DFT results

TaPtSe4 (space group #164), 1:1 superlattice | r²SCAN+D3(BJ) | calculated bandgap energy: 0.0 eV
SrSbO2Cl (space group #11) | DD-RSH-CAM | calculated bandgap energy: 5.7 eV
ZrScAl (space group #156), 4:4 superlattice | revTPSS | calculated bandgap energy: 0.0 eV
ordered InSb0.5As0.5 (space group #123), 3:3 superlattice | DFT-PBEsol | calculated bandgap energy: 0.0 eV [expt.: InSb0.5As0.5 (alloy, zinc blende, F-43m): band gap 0.11 eV (film, 5 K, magneto-infrared transmission)]
UAsS (space group P4/nmm) | DFT-HSE06 | calculated bandgap energy: 0.0 eV [expt.: band gap 0 eV (a metal, no gap)]
ScNbN2 (space group #160) | DFT-r2SCAN | calculated bandgap energy: 0.2 eV
V2Ru3Ge2 (space group #160) | vdW-DF2 | calculated bandgap energy: 0.0 eV
HgSnSe (space group #67) | DFT-PBEsol | calculated bandgap energy: 0.0 eV
quicklime | evGW0@r²SCAN | calculated bandgap energy: 6.4 eV [expt.: band gap 6.9 eV (direct, from optical data)]
ordered CaMgTa0.5Nb0.5N3 (space group #1), 2:2 superlattice | DFT-HSE06 | calculated bandgap energy: 2.3 eV
Sr4BiSbBr2 (space group P2/m), 1 + 1 superlattice | DFT-HSE06 | calculated bandgap energy: 1.4 eV
NbSnAs (space group #129) | SCAN | calculated bandgap energy: 0.0 eV
Li4AgAuSb2 (space group #115), 1:1 superlattice | DFT-r2SCAN | calculated bandgap energy: 0.0 eV
SrYO2I (space group #107) | DFT-HSE06 | calculated bandgap energy: 4.2 eV
Zr2V2GeSi (space group P4mm) | LAK | calculated bandgap energy: 0.0 eV
silicon phosphide, two-dimensional (2D) nanosheet | r²SCAN+D3(BJ) | calculated bandgap energy: 1.7 eV